Calculated properties

[PBE] SnSi2CGe2(010) surface in Imm2, no. 44, film thickness 7.7 Å (remark: doubtful: it includes the strain energy of another functional's geometry): surface energy = 0.87 J/m2
[r2SCAN] WMoCSi in P3m1, no. 156, neutral W-site vacancy, simulation box of 36 atoms: mean outward shift of the defect site's first shell of neighbours = 0.098 Å, largest shift of a host atom = 0.184 Å
[PBE] MnP-type CoAs(010) surface, film thickness 5.2 Å: net magnetic moment = 0.18 μB/atom
[r2SCAN] Sc2S2Se in I-4m2, (100) surface, 7.6 Å film: calculated smallest direct gap = 0.744 eV
[r2SCAN] WC-type NbN in P-6m2, no. 187: volume = 10.9 Å³/atom; vs measured: volume = 10.44 Å³/atom (diffraction)
[PBE] In4AlP4Sb in Cm, no. 8: lattice constant a = 22.06 Å, lattice constant b = 4.229 Å, lattice constant c = 5.991 Å, density = 4.511 g/cm³, mean distance to the nearest neighbour = 2.536 Å, β of the conventional cell = 105.4 °
[SCAN] MgZnGe2O6 in R3, no. 146, neutral Mg-site vacancy, simulation box of 40 atoms: net spin moment of the cell = 2 μB, largest spin moment on one atom = 0.172 μB
[r2SCAN] aluminum gallium oxide Al3GaO6 in Cm, no. 8, substitutional Si impurity at the Al site (site 3 of 3), sublattice concentration 1/12: lattice constant a = 12.07 Å, lattice constant b = 2.955 Å, lattice constant c = 5.664 Å, mean distance from the doped site to its 4 nearest neighbours = 1.652 Å, change in volume per atom = 1.373 %
[r2SCAN] Cu, (001)-oriented film, approximately 7 Å thick: work function = 4.49 eV
[r2SCAN] tantalum niobium carbide Ta7NbC8 in C2/m, no. 12, neutral Ta-site vacancy (site 1 of 4), supercell size: 32 atoms, reference: pure elements (remark: doubtful: it includes the strain energy of another functional's geometry): formation energy = 4.14 eV
[PBEsol] intermetallic VFe, (110)-oriented film, ca. 10 Å thick, outermost vanadium exchanged for titanium: net magnetic moment = 0.07 μB/atom
[LDA] W2S3Te in Pmn21, sheet, 2 layers (remark: doubtful): electron affinity = 5.27 eV
[HSE06@PBE] zinc-blende AlAs in F-43m: calculated band gap = 2.14 eV; vs measured: band gap = 2.15 eV (300 K)
[rev-vdW-DF2] yellow TlI, 2D slab, layer number N = 1: mean distance to the nearest neighbour = 3.299 Å, height between the outermost atoms = 3.480 Å, lattice constant a = 4.927 Å
[r2SCAN] MgV2O6 in Amm2, P substituting for O (1-fold site), 1 in 24: net spin moment of the cell = 1 μB, largest spin moment on one atom = 0.343 μB
[PBEsol] Li2Fe2PAs in P4mm, no. 99, substitutional Cr impurity at the Fe site, sublattice concentration 1/8: lattice constant a = 3.682 Å, lattice constant c = 6.020 Å, mean distance from the doped site to its 4 nearest neighbours = 2.319 Å, change in volume per atom = 0.642 %
[PBE] hafnium tungsten oxide HfWO4, (010)-oriented film, ~10 Å thick ({110} of the parent tetragonal lattice), outermost O replaced by S: mean distance to the nearest neighbour = 2.060 Å, height between the outermost atoms = 10.82 Å, distance from a replaced site to the nearest atom of the rest of the film = 2.310 Å
[LDA] α-GeSe in Pnma, no. 62, 2D slab, layer number N = 1: calculated band gap = 0.81 eV; vs measured: GeSe (Pnma): band gap = 1.26 eV (nanostructure, 4 layers, diffuse reflectance)
[vdW-DF] titanium tin sulfide TiSnS4 in P2/m, no. 10, 2D slab, 2-layer slab: ionization energy = 6.56 eV
[r2SCAN+D3(BJ)] ZrTiP2Cl2 in Pm, no. 6, 2D slab, 3-layer slab (remark: doubtful): ionization energy = 6.70 eV
[HSE06] lanthanum oxide La2O3 in P-3m1, no. 164: calculated smallest direct gap = 5.491 eV; vs measured: La2O3 (C-form, Ia-3): optical gap = 5.6 eV (film, onset of strong absorption, UV absorption edge)
[r2SCAN] Ge3N4 in I-43d, Sb substituting for Ge, 1 in 12: calculated widest gap near the Fermi level = 1.028 eV, calculated gap between filled and empty levels = 0.000 eV
[PBEsol] copper indium gallium oxide Cu2InGaO4 in P-3m1, no. 164, neutral O self-interstitial, simulation box of 32 atoms: largest shift of a host atom = 0.273 Å
[MACE-MPA-0 (machine-learned potential)] zinc tin nitride ZnSnN2 in R3m, no. 160, (11-20) slab, film thickness 10.2 Å: surface energy = 1.04 J/m2
[MACE-MPA-0 (machine-learned potential)] NiZnS4 in P21/c, (010) surface, 8.6 Å film: surface energy = 0.24 J/m2
[HSE06@PBE] ZB GaAs(110) surface, film thickness 6.1 Å: ionization energy = 5.37 eV; vs measured: ionisation energy = 5.48 eV (single crystal, (110) face, 1x1 surface)
[HSE06] WMoTe4 in Pmma, sheet, 3 layers: calculated band gap = 1.31 eV
[HSE06] ScInN2 in P3m1, neutral Sc-on-In antisite (site 1 of 3), 36-atom cell: calculated widest gap near the Fermi level = 2.323 eV, calculated gap between filled and empty levels = 2.323 eV
[LDA] scandium niobium boride ScNbB2 in Pmn21, no. 31, (100) slab, film thickness 9.5 Å: work function = 3.80 eV
[PBEsol] Ruddlesden-Popper Sr2TiO4 in I4/mmm, no. 139, substitutional Bi impurity at the Ti site, sublattice concentration 1/5: lattice constant a = 3.965 Å, lattice constant c = 12.56 Å, mean distance from the doped site to its 6 nearest neighbours = 2.154 Å, change in volume per atom = 4.934 %
[RPBE] antifluorite Li2Se(110) surface, film thickness 12.8 Å: ionization energy = 4.97 eV
[PBE+D3(BJ)] β-Si3N4 in P63/m, neutral Si vacancy, 42-atom cell (remark: doubtful: the moment doesn't fit the electron count, so bands are partly filled on this k-mesh): calculated widest gap near the Fermi level = 3.620 eV, calculated gap between filled and empty levels = 0.000 eV; vs measured: undoped Si3N4 (amorphous): band gap = 5.0 eV (stoichiometric)